Computed values

Crystal	Space group	Theory	Result	lab value
Cs2UO4	I4/mmm	r2SCAN meta-GGA	net moment 0.00 μB per atom	-
MnCl₃	No. 15	r2SCAN+U	energy of formation -1.17 eV per atom	-
CsBaP₇	No. 11	r2SCAN+rVV10	density 2.93 g/cm³; energy above competing phases 21 meV/atom; cohesive energy 3.67 eV/atom	-
BaCo₂F₆	No. 225	r2SCAN+U	volume 14.8 Å³ per atom	-
Lu₂Ag	No. 139	r2SCAN meta-GGA	shear modulus 32 GPa; Young's modulus 84 GPa	-
TlHoTe₂	No. 166	DFT (PBE)	density 7.42 g/cm³; energy above competing phases -54 meV/atom	density 7.48 g/cm³ (α-NaFeO2 type, X-ray density)
Tl₂PbTe₂	No. 166	r2SCAN meta-GGA	net moment 0.00 μB per atom	-
ZnTaO₃F	No. 7	HSE06 hybrid DFT	calculated band gap 5.29 eV	-
ScFe₆Ge₆	No. 191	r2SCAN meta-GGA	volume 13.8 Å³ per atom	volume 13.66 Å³/atom (diffraction)
CuU2AsN2	P63/mmc	r2SCAN meta-GGA	calculated band gap 0.00 eV	-
SrP₂O₄F₄	No. 15	r2SCAN+rVV10	net moment 0.00 μB per atom	-
CaAl2O4	C2/c	the learned potential PET-MAD, at its own relaxed structure and not DFT's	volume, as a learned potential alone relaxes it 10.80 Å³ per atom; formation energy, as a learned potential alone relaxes it -3.290 eV per atom; energy above rivals, as a learned potential alone relaxes it 31 meV per atom	-
RbYMg₂S₄	No. 166	r2SCAN+rVV10	calculated least direct gap 3.61 eV	-
scheelite-type AgIO₄	-	HSE06 hybrid DFT	calculated band gap 1.66 eV	optical gap 1.69 eV (powder, direct, UV-vis diffuse reflectance)
LiCoMoCl₆	No. 150	r2SCAN+U+rVV10	volume 21.0 Å³ per atom	-
Sr5Cr4O9	Cmmm	r2SCAN meta-GGA	net moment 0.00 μB per atom	-